Calculated properties

Ge5C3 [Cm], As substituting for C (site 2 of 3), 16.7% As; r²SCAN; density of states within about 0.4 eV of the Fermi energy: 0.175 states/eV per atom
Hf4CN2 [I-4m2], (100) surface, 6.8 Å film; GGA-PBEsol; density of states within about 0.2 eV of the Fermi energy: 0.375 states/eV per atom
HfTiV₂O₈, 2D sheet; RPBE; work function φ: 6.13 eV
TaSiAs [P4/nmm, tetragonal], (100) facet, 7.0 Å thin film; r2SCAN+rVV10 (remark: doubtful: it includes the strain energy of another functional's geometry); E_surf: 2.27 J m⁻²
SnSi2 [Imm2], (010) surface, 6.1 Å film, hydrogen-capped; HSE06@PBE; calculated band gap E_g: 1.71 eV
ScAlPAs [Pmn2₁, orthorhombic], neutral P interstitial (Pᵢ), 32-atom supercell, referenced to the pure elements; PET-OMAD-S (machine-learned potential); defect formation enthalpy ΔH_f: 0.82 eV
Li₂TaNbO₆ [R-3, rhombohedral]; GGA-PBE; volumetric mass density: 5.870 g/cc; nearest-neighbor distance averaged over all atoms: 1.998 Å; lattice parameter a: 5.210 Å; cell length c: 13.85 Å; average distance between Nb and its 6 nearest neighbours: 1.995 Å; average distance between Ta and its 6 nearest neighbours: 1.999 Å
TaS₂, 2D sheet; r²SCAN; work function φ: 5.19 eV
testibiopalladite (PdSbTe), Pt substituting for Pd (Pt_Pd), 1 of 8 replaced; MACE-MPA-0 (machine-learned potential); substitutional energy: -0.15 eV
β-GaAlO₃, (001) facet, 22.4 Å thin film; GGA-PBEsol; calculated minimum direct band gap: 1.677 eV [measured: GaAlO3 (alloy, R-3c): band gap = 6.45 eV (film, XPS energy-loss onset)]
rutile VO₂, (001) facet, 5.7 Å thin film; GGA-PBE; nearest-neighbor distance averaged over all atoms: 1.782 Å; film thickness (nucleus to nucleus): 4.491 Å; shortest interatomic distance: 1.750 Å
B₂AsSb [R3m, rhombohedral], (11-20) facet, 7.2 Å thin film; HSE06@PBE; calculated band gap E_g: 1.07 eV
Pt₇Au [Fm-3m, cubic]; EAM (force field); bulk modulus B_0: 267 GPa
LaYSc₂O₆ [Pmn2₁, orthorhombic]; SevenNet-0 (machine-learned potential); atomic volume: 13.1 Å3/atom
rock-salt YN [Fm-3m, cubic], (001) facet, 9.8 Å thin film; LDA; electron affinity: 3.33 eV
FeCo2 [P-3m1]; GGA-PBE; magnetic moment per atom: 1.95 μB/atom